{"compound": "GaIn₄AsSb₄", "space_group": "Imm2, No. 44", "system": "-0.8% biaxial strain in the (001) plane", "method": "r2SCAN", "lattice constant a [Å]": 4.488, "lattice constant b [Å]": 4.489, "lattice constant c [Å]": 32.09, "density [g/cm³]": 5.604, "mean distance to the nearest neighbour [Å]": 2.734, "shortest distance from As to its first shell of neighbours [Å]": 2.683}
{"compound": "Ni₃Sr₄P", "space_group": "Pmm2, No. 25", "method": "r2SCAN", "lattice constant a [Å]": 4.176, "lattice constant b [Å]": 4.526, "lattice constant c [Å]": 10.92, "density [g/cm³]": 4.485, "mean distance to the nearest neighbour [Å]": 2.631}
{"compound": "Al₃N₂As", "space_group": "Cmc2₁, No. 36", "system": "+2.25% biaxial strain in the (001) plane", "method": "HSE06", "lattice constant a [Å]": 10.51, "lattice constant b [Å]": 5.936, "lattice constant c [Å]": 5.300, "density [g/cm³]": 3.692, "mean distance to the nearest neighbour [Å]": 2.016, "shortest distance from N to its first shell of neighbours [Å]": 1.915}
{"compound": "InSn₄AuSb₄", "space_group": "P2, No. 3", "system": "at 4.5 GPa", "method": "PBEsol", "lattice constant a [Å]": 6.477, "lattice constant b [Å]": 6.373, "lattice constant c [Å]": 6.486, "density [g/cm³]": 8.533, "mean distance to the nearest neighbour [Å]": 2.874, "shortest distance from Au to its first shell of neighbours [Å]": 2.840}
{"compound": "Co5CuTi6", "space_group": "Cmmm", "system": "-1% biaxial strain in the (100) plane", "method": "PBEsol", "lattice constant a [Å]": 4.214, "lattice constant b [Å]": 12.38, "lattice constant c [Å]": 5.879, "density [g/cm³]": 6.987, "mean distance to the nearest neighbour [Å]": 2.519, "shortest distance from Ti to its first shell of neighbours [Å]": 2.507}
{"compound": "ZnGeN₂", "space_group": "R3m, No. 160", "method": "PBEsol", "lattice constant a [Å]": 3.183, "lattice constant c [Å]": 15.76, "density [g/cm³]": 5.982, "mean distance to the nearest neighbour [Å]": 1.873}
{"compound": "Al₄InP₄As", "space_group": "Imm2, No. 44", "method": "r2SCAN", "lattice constant a [Å]": 3.949, "lattice constant b [Å]": 3.959, "lattice constant c [Å]": 28.01, "density [g/cm³]": 3.197, "mean distance to the nearest neighbour [Å]": 2.403}
{"compound": "OsBaGeO₆", "space_group": "P312, No. 149", "method": "r2SCAN", "lattice constant a [Å]": 5.178, "lattice constant c [Å]": 5.615, "density [g/cm³]": 6.319, "mean distance to the nearest neighbour [Å]": 1.998}
{"compound": "Pd₉La₂Sr", "space_group": "R3̄m, No. 166", "method": "r2SCAN", "lattice constant a [Å]": 5.449, "lattice constant c [Å]": 27.08, "density [g/cm³]": 9.468, "mean distance to the nearest neighbour [Å]": 2.814, "shortest distance from Sr to its first shell of neighbours [Å]": 3.146, "longest distance from Sr to its first shell of neighbours [Å]": 3.710}
{"compound": "GePbC2", "space_group": "P3m1", "method": "r²SCAN+rVV10", "lattice constant a [Å]": 3.287, "lattice constant c [Å]": 26.03, "density [g/cm³]": 8.288, "mean distance to the nearest neighbour [Å]": 2.004}
{"compound": "MgNi5", "space_group": "Cmmm", "method": "PBEsol", "lattice constant a [Å]": 3.558, "lattice constant b [Å]": 10.68, "lattice constant c [Å]": 3.532, "density [g/cm³]": 7.864, "mean distance to the nearest neighbour [Å]": 2.446}
{"compound": "SnFeAgSe₄", "space_group": "Imma, No. 74", "method": "PBEsol", "lattice constant a [Å]": 7.347, "lattice constant b [Å]": 7.722, "lattice constant c [Å]": 10.85, "density [g/cm³]": 6.458, "mean distance to the nearest neighbour [Å]": 2.463, "shortest distance from Ag to its first shell of neighbours [Å]": 2.570}
{"compound": "NiIrSi₄", "space_group": "R3̄m, No. 166", "system": "-0.8% uniaxial strain along [0001]", "method": "r2SCAN", "lattice constant a [Å]": 3.927, "lattice constant c [Å]": 19.07, "density [g/cm³]": 7.105, "mean distance to the nearest neighbour [Å]": 2.359, "shortest distance from Si to its first shell of neighbours [Å]": 2.322, "longest distance from Si to its first shell of neighbours [Å]": 2.768}
{"compound": "B2 AlIr", "space_group": "Pm3̄m, No. 221", "system": "+0.75% biaxial strain in the (111) plane", "method": "r2SCAN", "lattice constant a [Å]": 3.004, "density [g/cm³]": 13.43, "mean distance to the nearest neighbour [Å]": 2.580, "shortest distance from Al to its first shell of neighbours [Å]": 2.580, "longest distance from Al to its first shell of neighbours [Å]": 2.609, "strain normal to the (111) plane [%]": -0.506, "experimental value": "unstrained AlIr (CsCl type, Pm-3m): a = 2.983 Å; unstrained AlIr (Pm-3m): density = 13.709 g/cm³ (X-ray)"}
{"compound": "InRh₂Mn", "space_group": "P4/mmm, No. 123", "system": "+2% biaxial strain in the (001) plane", "method": "r2SCAN", "lattice constant a [Å]": 3.193, "lattice constant c [Å]": 6.106, "density [g/cm³]": 10.02, "mean distance to the nearest neighbour [Å]": 2.709, "shortest distance from In to its first shell of neighbours [Å]": 2.758, "longest distance from In to its first shell of neighbours [Å]": 3.193}
{"compound": "InCs₂SbI₆", "space_group": "Fm3̄m, No. 225", "method": "r2SCAN", "lattice constant a [Å]": 12.42, "density [g/cm³]": 4.382, "mean distance to the nearest neighbour [Å]": 3.317}
{"compound": "Ga₂Ni₂LaMg", "space_group": "P3̄m1, No. 164", "system": "+1.6% biaxial strain in the (0001) plane", "method": "r2SCAN", "lattice constant a [Å]": 4.270, "lattice constant c [Å]": 6.979, "density [g/cm³]": 6.330, "mean distance to the nearest neighbour [Å]": 2.606, "shortest distance from Mg to its first shell of neighbours [Å]": 2.665, "longest distance from Mg to its first shell of neighbours [Å]": 2.847}
{"compound": "AgLiB₂S₄", "space_group": "I4̄, No. 82", "method": "HSE06", "lattice constant a [Å]": 5.410, "lattice constant c [Å]": 8.414, "density [g/cm³]": 3.569, "mean distance to the nearest neighbour [Å]": 2.074, "shortest distance from Li to its first shell of neighbours [Å]": 2.452, "longest distance from Li to its first shell of neighbours [Å]": 2.452}
{"compound": "PbMgSSe", "space_group": "R3m, No. 160", "system": "+1.2% uniaxial strain along [0001]", "method": "PBEsol", "lattice constant a [Å]": 3.968, "lattice constant c [Å]": 20.23, "density [g/cm³]": 6.185, "mean distance to the nearest neighbour [Å]": 2.763, "shortest distance from Pb to its first shell of neighbours [Å]": 2.987, "longest distance from Pb to its first shell of neighbours [Å]": 3.000}
{"compound": "MgHg5Te6", "space_group": "P3m1", "system": "+1% uniaxial strain along [11-20]", "method": "r2SCAN", "lattice constant a [Å]": 4.628, "lattice constant c [Å]": 22.75, "density [g/cm³]": 7.002, "mean distance to the nearest neighbour [Å]": 2.837, "shortest distance from Mg to its first shell of neighbours [Å]": 2.807, "longest distance from Mg to its first shell of neighbours [Å]": 2.816}
{"compound": "C₂ZnN₂", "space_group": "I4̄2d, No. 122", "method": "HSE06+D3", "lattice constant a [Å]": 8.994, "lattice constant c [Å]": 10.55, "density [g/cm³]": 1.828, "mean distance to the nearest neighbour [Å]": 1.320, "shortest distance from N to its first shell of neighbours [Å]": 1.155, "longest distance from N to its first shell of neighbours [Å]": 1.155, "experimental value": "C2ZnN2 (C3, cubic, P-43m): density = 1.852 g/cm³"}
{"compound": "AgTaHf", "space_group": "P4/nmm, No. 129", "method": "r2SCAN", "lattice constant a [Å]": 3.412, "lattice constant c [Å]": 9.697, "density [g/cm³]": 13.74, "mean distance to the nearest neighbour [Å]": 2.865}
{"compound": "TiPdGe", "space_group": "Pnma", "system": "+1% uniaxial strain along [001]", "method": "r2SCAN", "lattice constant a [Å]": 6.389, "lattice constant b [Å]": 3.828, "lattice constant c [Å]": 7.630, "density [g/cm³]": 8.077, "mean distance to the nearest neighbour [Å]": 2.531, "shortest distance from Ti to its first shell of neighbours [Å]": 2.653, "experimental value": "TiPdGe (Pnma): a = 6.371, b = 3.857, c = 7.537 Å (X-ray diffraction, on the paper's own axes)"}
{"compound": "ZnScInO₄", "space_group": "R3m, No. 160", "method": "r2SCAN", "lattice constant a [Å]": 3.412, "lattice constant c [Å]": 26.45, "density [g/cm³]": 5.402, "mean distance to the nearest neighbour [Å]": 2.034, "shortest distance from Zn to its first shell of neighbours [Å]": 1.973, "longest distance from Zn to its first shell of neighbours [Å]": 2.040}
{"compound": "C16H10ZnN4O2", "space_group": "P-1", "system": "at 1 GPa", "method": "r²SCAN+D3(BJ)", "lattice constant a [Å]": 3.595, "lattice constant b [Å]": 8.408, "lattice constant c [Å]": 10.36, "density [g/cm³]": 1.944, "mean distance to the nearest neighbour [Å]": 1.196, "shortest distance from C to its first shell of neighbours [Å]": 1.080}
{"compound": "Sn₄Al₂Sr₃", "space_group": "C2/m, No. 12", "method": "PBEsol", "lattice constant a [Å]": 12.77, "lattice constant b [Å]": 4.549, "lattice constant c [Å]": 9.359, "density [g/cm³]": 5.103, "mean distance to the nearest neighbour [Å]": 2.951, "β of the conventional cell [°]": 108.7}
{"compound": "CS2", "space_group": "P42/mnm", "system": "at 4 GPa", "method": "HSE06+D3", "lattice constant a [Å]": 4.766, "lattice constant c [Å]": 5.509, "density [g/cm³]": 2.020, "mean distance to the nearest neighbour [Å]": 1.535, "mean distance from the S site to its first shell of neighbours [Å]": 1.535, "experimental value": "CS2 (phase not stated) at ambient pressure: density = 1.5539 g/cm³ (157.5 K)"}
{"compound": "C₁₃H₁₀N₄O₅", "space_group": "C2, No. 5", "method": "r²SCAN+D3(BJ)", "lattice constant a [Å]": 20.42, "lattice constant b [Å]": 4.721, "lattice constant c [Å]": 6.635, "density [g/cm³]": 1.648, "mean distance to the nearest neighbour [Å]": 1.148, "β of the conventional cell [°]": 107.8, "experimental value": "a = 20.95, b = 4.712, c = 6.715 Å (single crystal, single-crystal X-ray diffraction, on the paper's own axes)"}
{"compound": "CoIr₂Nb", "space_group": "Cmcm, No. 63", "method": "r2SCAN", "lattice constant a [Å]": 5.457, "lattice constant b [Å]": 9.369, "lattice constant c [Å]": 4.359, "density [g/cm³]": 15.98, "mean distance to the nearest neighbour [Å]": 2.647, "shortest distance from Ir to another atom [Å]": 2.639}
{"compound": "Mo3S4Se2", "space_group": "Cm", "system": "-1.5% biaxial strain in the (001) plane", "method": "HSE06+D3", "lattice constant a [Å]": 15.41, "lattice constant b [Å]": 3.131, "lattice constant c [Å]": 7.350, "density [g/cm³]": 5.855, "mean distance to the nearest neighbour [Å]": 2.401, "shortest distance from Mo to its first shell of neighbours [Å]": 2.374}
{"compound": "Mo₆NbTa₅", "space_group": "Immm, No. 71", "system": "-1.5% biaxial strain in the (100) plane", "method": "r2SCAN", "lattice constant a [Å]": 4.637, "lattice constant b [Å]": 6.344, "lattice constant c [Å]": 13.43, "density [g/cm³]": 13.22, "mean distance to the nearest neighbour [Å]": 2.741, "shortest distance from Mo to its first shell of neighbours [Å]": 2.739}
{"compound": "BiPTe₂S₄", "space_group": "P1, No. 1", "method": "PBEsol", "lattice constant a [Å]": 4.254, "lattice constant b [Å]": 5.497, "lattice constant c [Å]": 9.591, "density [g/cm³]": 4.739, "mean distance to the nearest neighbour [Å]": 2.310, "shortest distance from Te to its first shell of neighbours [Å]": 2.434}